Formula; Symmetry; System; Functional; Volume [Å³/atom]; experimental value
SnZn2GeO6; R3, no. 146; -3% biaxial strain in the (10-10) plane; SevenNet-0 (machine-learned potential); 10.5; -
rock-salt CaO; Fm-3m, no. 225; -; PET-MAD-S 1.6 (machine-learned potential); 13.8; volume = 13.92 Å³/atom (300 K, diffraction)